First-principles data

WSeS (C2/m), neutral W vacancy (site 1 of 2), 24-atom cell, from the pure elements; PET-OMat-S+D3(BJ) (machine-learned potential); formation energy: 5.27 eV
monoclinic LiCuO2 (C2/m, #12); GW (G₀W₀@PBE); theoretical band gap: 1.67 eV
trigonal ordered In0.25Ga0.75Se0.5S0.5 (P3m1, #156); HSE06@PBE; theoretical widest gap near the Fermi level: 1.426 eV; theoretical gap between filled and empty levels: 1.426 eV
orthorhombic HfWO4 (Cmmm, #65), (010) surface, 10.5 Å slab; DFT (PBE); density of states within about 0.2 eV of the Fermi level: 0.682 states/eV per atom
orthorhombic SrPbTi2O6 (Amm2, #38), O_i[0], 30-atom cell, chemical potentials of the pure elements; DFT (PBEsol); formation energy: 1.43 eV
trigonal NiCuAl (P3m1, #156), Ge_Al, 11.1% Ge-doped; DFT (PBEsol); density of states within about 0.4 eV of the Fermi level: 0.587 states/eV per atom
monoclinic indium monoselenide (C2/m, #12); HSE06@PBE; theoretical smallest direct gap: 1.574 eV [observed: InSe (hexagonal layered): smallest direct gap 1.4 eV]
monoclinic Al5InAs6 (Cm, #8), (010) surface, 18.3 Å slab; PET-OMAD-S (machine-learned potential); surface energy: 0.77 J/m²
trigonal ordered PbGe2.5Si2.5 (P3m1, #156), H_i[0], 36 atoms per supercell; DFT (PBE); density of states within about 0.4 eV of the Fermi level: 0.142 states/eV per atom
orthorhombic Ru3Ni (Cmc21, #36), (110) surface, 4.5 Å slab; DFT-LDA; work function: 4.88 eV
Mo (Im-3m), (111) surface, 5.5 Å film; DFT (PBE); theoretical band gap: 0.00 eV [observed: bulk Mo (Im-3m): band gap 0 eV (a metal, no gap)]
anti-ThCr2Si2-type La2BiO2, (100) surface, 8.2 Å slab; r2SCAN meta-GGA; work function: 2.83 eV
trigonal ordered Cd0.5Hg0.5S0.5Te0.5 (P3m1, #156), (11-20) surface, 6.6 Å slab; DFT (PBEsol); ionization potential: 5.58 eV
high-temperature clinoenstatite (magnesium metasilicate), (001) surface, 9.8 Å slab; DFT-LDA (remark: doubtful: it includes the strain energy of another functional's geometry); surface energy: 1.28 J/m²
LaYNb2O8 (C2), neutral Y interstitial, 24-atom cell, from the pure elements; r2SCAN meta-GGA (remark: doubtful: it includes the strain energy of another functional's geometry); formation energy: 2.60 eV
3R-molybdenum disulfide, two-dimensional structure, 1L; PBE+D3(BJ); electron affinity: 4.10 eV [observed: MoS2 (P63/mmc): electron affinity 4 eV]
rhombohedral ordered CdZr0.5Ti0.5O3 (R3, #146); DFT (PBEsol); hole mass (harmonic mean over directions): 1.518 m_e; shear modulus (Hill average): 40.63 GPa; Young's modulus (Hill average): 111.6 GPa; highest zone-centre vibration of the computed cell: 675.0 cm⁻¹; energy of mixing from CdZrO3 and CdTiO3 in the R32 structure: -0.993 meV/atom; Poisson's ratio (Hill average): 0.373
tetragonal ordered Ba0.5Sr0.5Hf0.25Zr0.75O3 (P4mm, #99); DFT (PBEsol); volume: 14.3 Å³ per atom
orthorhombic HfO2 (hafnium oxide) (Pca21, #29), (100) surface, 10.4 Å slab; PET-OMAD-S+D3(BJ) (machine-learned potential); surface energy: 1.97 J/m²
rhombohedral ordered Mg0.25Zn0.75O (R3m, #160), (11-20) surface, 6.4 Å slab; DFT (PBE) (remark: doubtful: it includes the strain energy of another functional's geometry); surface energy: 1.03 J/m²
trigonal ordered ZrS1.5Se0.5 (P3m1, #156), Zr_i[0], 24 atoms per supercell; revTPSS; density of states within about 0.4 eV of the Fermi level: 0.462 states/eV per atom
monoclinic In3Ga3Se2Te4 (Cm, #8), two-dimensional structure, N = 2 layers; HSE06@PBE (remark: doubtful); electron affinity: 3.83 eV
zinc-blende Si0.5Ge0.5 (F-43m, #216), (110) surface, slab thickness 9.9 Å, H-passivated; PW91; theoretical smallest direct gap: 1.214 eV
monoclinic KO3Cl, (010) surface, 14.0 Å slab; PBE+D3; surface energy: 0.33 J/m²